Calculated properties

crystal; symmetry; case; lab value; method; calculated band gap [eV]
C26H34N4; P-1; -; -; HSE06+D3; 2.47
8H-ZnS; #186; under biaxial strain of +2.4% in the (11-20) plane; unstrained ZnS (8H, P63mc): band gap 3.83 eV; DSH; 3.53
TiAg3; Fm-3m; -; -; PBEsol+DMFT; 0.00
Ga2Al3N5; #139; -; Al0.6Ga0.4N (alloy, wurtzite, P63mc): band gap 4.72 eV (film, 295 K, optical transmission); OFR2; 2.04
Cu3AsS4; #215; -; Cu3AsS4 (phase not stated): band gap 1.24 eV (298 K); PBEsol; 0.00
RhAu; #141; using the RhNi cell parameters; -; r2SCAN; 0.00
PbZn4S3Se2; R3m; -; -; CAM-B3LYP; 3.89
Al4TaC5; #87; -; -; HISS; 0.00
Ir4AgCu; #38; +2.4% axial strain along [010] at fixed cross-section; -; HSE06; 0.00
C14H12O8S4; #2; under biaxial strain of +2% in the (001) plane; -; EV93; 1.10
LiGe2P3; #44; -; -; r2SCAN; 0.40
C34H28N4; #12; under an applied pressure of 6 GPa; -; HSE06+D3(BJ); 1.61
Y2AsSb; #156; under an applied pressure of 1.5 GPa; -; PBEsol; 0.00
Ba2ScTaO6; #123; ε_[001] = -1.5%, uniaxial; unstrained Ba2ScTaO6 (Fm-3m): band gap 4.66 eV (powder, diffuse reflectance); PBE0; 3.09
Hf6CuGa2; #189; -; -; HSE06; 0.00
Ga6Al2Se5S3; #156; under biaxial strain of +1.5% in the (0001) plane; -; HSE06+D3; 1.80